compound  space group  case  theory  result  measured
trigonal Ga4Al4TeSe7  P3m1  +1.5% biaxial strain in the (0001) plane  rev-vdW-DF2  atomic volume 26 Å³/atom  -
Cd2Mg3S3Se2  Imm2  +0.8% biaxial strain in the (010) plane  r2SCAN meta-GGA  effective mass of electrons 0.21 m₀  -
rhombohedral BiSbSe2Te  R-3m  -  HSE06+D3  atomic volume 30 Å³/atom  -
eta-TiNi3  P63/mmc  -  DFT-LDA  density of electronic states g(E) within roughly 0.4 eV on either side of the Fermi level 0.300 states/eV per atom  -
orthorhombic La2Ag3Al  Fmmm  +6.75% shear strain between [001] and [010]  MS-PBEl  calculated band gap E_g 0.0 eV  -
MgCd2Sn2O5  Cm  -  DFT (PBEsol)  lattice constant a 12.31 Å; unit-cell edge length b 3.413 Å; lattice parameter c 9.170 Å; crystal density 6.081 g/cm^3; average nearest-neighbour interatomic distance 2.058 Å; conventional unit-cell parameter β 126.6 degrees  -
tetragonal CsPbBr3  P4/mbm  +1.2% biaxial strain in the (001) plane  PET-MAD-S 1.6 (machine-learned potential)  atomic volume 41 Å³/atom  unstrained CsPbBr3 (Pnma): volume = 39.83 Å³/atom (diffraction)
HgCdSSe  Cm  -  Stillinger-Weber (force field)  wavenumber of the lowest-lying optical phonon at the Brillouin zone centre (negative if imaginary) 57.16 cm^-1  -